KIrTe₂ (space group P3̄m1, #164) was studied in optB88-vdW, where its mean atomic volume equals 28.9 Å3/atom. Within rev-vdW-DF2, BaO (space group P6₃mc, #186) is found to have a mean atomic volume of 25.5 Å3/atom. Mn₂CoAl (space group F4̄3m, #216) ((110) biaxial strain, ε = -3%) was studied in PET-OMat-S+D3(BJ) (machine-learned potential), where its mean atomic volume equals 10.8 Å3/atom. NaPtPS₄ (space group I4/mcm, #140) was studied in MACE-MPA-0+D3(BJ) (machine-learned potential), where its mean atomic volume equals 22.3 Å3/atom. K2CsNbO4 (space group I-4) was studied in GGA-PBEsol, where its mean atomic volume equals 23.0 Å3/atom. Ta3PtB4 (space group Pmmm) was studied in r²SCAN+SOC, where its mean atomic volume equals 11.0 Å3/atom. Within MS1, Na₂SrI₄ (space group C2/m, #12) is found to have a mean atomic volume of 42.1 Å3/atom. Ru (under uniaxial strain of -1% in the [11̄00] direction) was studied in r²SCAN, where its mean atomic volume equals 13.4 Å3/atom. When unstrained Ru (P63/mmc) is measured, the volume is 13.57 Å³/atom (diffraction). K₂MgGeSe₄ (space group I4̄2m, #121) ((110) biaxial strain, ε = +2.4%) was studied in GGA-PBEsol, where its mean atomic volume equals 27.0 Å3/atom. Within GGA-PBEsol, rock-salt HfN (space group Fm-3m) is found to have a mean atomic volume of 11.4 Å3/atom. Experiment gives it a volume of 11.53 Å³/atom (diffraction). Within BEEF-vdW, Ti₃CuRh₂ (space group P4/mmm, #123) is found to have a mean atomic volume of 15.0 Å3/atom. CdZn₂SeTe₂ (space group P2, #3) (under uniaxial strain of +1.2% in the [010] direction) was studied in PET-OMAD-S (machine-learned potential), where its mean atomic volume equals 25.2 Å3/atom.